Sr in Fm-3m was studied in rev-vdW-DF2 (remark: doubtful: differences from other cells or methods may come from unequal k-meshes, smearings or other settings), where its bulk elastic modulus equals 12 GPa. As measured, it has a bulk modulus of 11.7 GPa.
VNb2TaSi4 in Pmm2, orthorhombic was studied in PET-MAD-S 1.6 (machine-learned potential) (remark: doubtful: it relaxed to a cell whose proportions differ from the given one's by over 8%), where its cell volume per atom equals 15 Å³/atom.
MnSe in I-4m2 (-2.4% biaxial strain in the (110) plane) was studied in WC, where its cell volume per atom equals 23 Å³/atom. Measurements on unstrained MnSe (P63mc) find a volume of 24.70 Å³/atom (diffraction).
Ba3ZrHf2O9 in P4/mmm, tetragonal (lattice parameters set to Ba3ZrTi2O9 values) was studied in PBEsol, where its nearest-neighbor distance averaged over all atoms equals 2.195 Å and its mean Hf-site bond distance (CN = 6) equals 2.028 Å.
Within LDA, InBN2 in Pmmn, orthorhombic is found to have a computed min. direct gap of 0.593 eV.
HfTiSi4 in Amm2 was studied in revPBE, where its DOS near EF (about ±0.2 eV) equals 0.243 states/eV per atom.
Ru3Si2 in P-6m2 was studied in PBEsol, where its lattice parameter a equals 4.013 Å, its unit cell dimension c equals 5.169 Å, its ρ_calc equals 8.277 g/cm³ and its nearest-neighbor distance averaged over all atoms equals 2.412 Å.
Within r2SCAN, ScGaO3 in R32, rhombohedral is found to have a cell volume per atom of 11 Å³/atom.
Within PBEsol, GeSi2N4 in Cc, monoclinic (-1.5% equibiaxial strain in (001)) is found to have a lattice parameter a of 6.440 Å, a b of 9.192 Å, a unit cell dimension c of 5.692 Å, a ρ_calc of 4.412 g/cm³, a nearest-neighbor distance averaged over all atoms of 1.742 Å and a minimum first-shell coordination distance d_min of Ge of 1.809 Å.
Within LDA (VWN), FeNiB in Ima2 (+1.2% biaxial strain in the (001) plane) is found to have a DOS near EF (about ±0.2 eV) of 0.816 states/eV per atom, a spin polarization P close to the Fermi level of -34.54 % and a largest atomic spin magnetic moment of 1.693 μ_B.
PdNi2 in P-3m1, trigonal was studied in PET-OMat-S (machine-learned potential), where its bulk elastic modulus equals 187 GPa.
nickel monoaluminide in Amm2, orthorhombic (input structure: Amm2 (No. 38)) was studied in revPBE, where its cell volume per atom equals 13 Å³/atom. Measurements on NiAl (Pm-3m) find a volume of 11.96 Å³/atom (diffraction).
LuPdZnAl in F-43m, cubic was studied in MACE-MPA-0 (machine-learned potential), where its cell volume per atom equals 18 Å³/atom.
Within r2SCAN, Sc3Ti2N3O4 in I-4m2 is found to have a computed min. direct gap of 0.825 eV.
A sheet of WSeTe was studied in r2SCAN, where its nearest-neighbor distance averaged over all atoms equals 2.607 Å, its out-of-plane distance between the outermost atoms equals 3.461 Å, its lattice parameter a equals 3.436 Å and its mean W-site bond distance (CN = 6) equals 2.634 Å.
Within optB88-vdW, ordered InTe0.5S0.5 in Ima2, orthorhombic ([100], [010] shear strain component = +2.25%) is found to have an energy relative to the unstrained structure of 0.529 meV per atom and a shearing stress (τ) of 0.245 GPa.
Within PBE+D3(BJ), WMoS4 in R3m (+1.5% uniaxial strain along [1-100]) (remark: doubtful) is found to have a conduction-band effective mass of 0.67 m_e.
Within LDA, CrTiCN in Cm (+2.4% biaxial strain in the (001) plane, other dimensions held) is found to have a net spin moment of 0.0 Bohr magnetons per atom.
BAl2N3 in P3m1, trigonal (at p = 9 GPa) was studied in PET-OMAD-S (machine-learned potential), where its cell volume per atom equals 9 Å³/atom.
Within PET-OMAD-S (machine-learned potential), alpha-zirconium in P6_3/mmc, hexagonal (uniaxially strained by +0.5% along [0001]) is found to have a cell volume per atom of 22 Å³/atom. When unstrained Zr (P63/mmc) is measured, the volume is 23.28 Å³/atom (diffraction).
Within PET-MAD-S 1.6 (machine-learned potential), YSc2Al2N5 in I4mm, tetragonal is found to have a lowest optical-branch frequency at the BZ center (negative for an imaginary mode) of -183.6 1/cm.
Within PBEsol+D3(BJ), Al4N3P in P-6m2, hexagonal (remark: doubtful: it relaxed to a cell whose proportions differ from the given one's by over 8%) is found to have a formation energy per atom of 0.0 eV/atom.
Within SevenNet-l3i5 (machine-learned potential), La2YScO6 in Pm is found to have a formation energy per atom of -3.4 eV/atom.
Cd3Zn4O7 in Imm2 was studied in SevenNet-0 (machine-learned potential), where its bulk elastic modulus equals 114 GPa.